Calculated properties

Formula & Symmetry & Case & Method & Volume per atom [Å^3/atom] & measured \\
\hline
Fe2P2O7 & C2/m, No. 12 & +1% uniaxial deformation along [010] & HSE & 11 & unstrained Fe2P2O7 (P21/c): volume 11.11 Å³/atom (298 K, diffraction) \\